Computed values

Crystal, Space group, Method, Volume per atom [A^3/atom], expt.
Sr2Zn2HgAl, P-6m2, AM05, 25, -
Y5CS5, C2/m, r2SCAN, 22, -
Lu4SnGeTe2, I-4, MACE-MPA-0 (machine-learned potential), 38, -
MnRh2Al, Fm-3m, PBEsol, 13, -
platinum digermanide, Pnnm, PET-OMat-S (machine-learned potential), 18, volume 17.39 Å³/atom (diffraction)
Fe3Pt, R-3m, PBEsol, 13, Fe3Pt (Pm-3m): volume 14.49 Å³/atom (diffraction)
Ag5Cu, P-3m1, r2SCAN, 16, -
Al2PBi, I-42d, WC, 26, -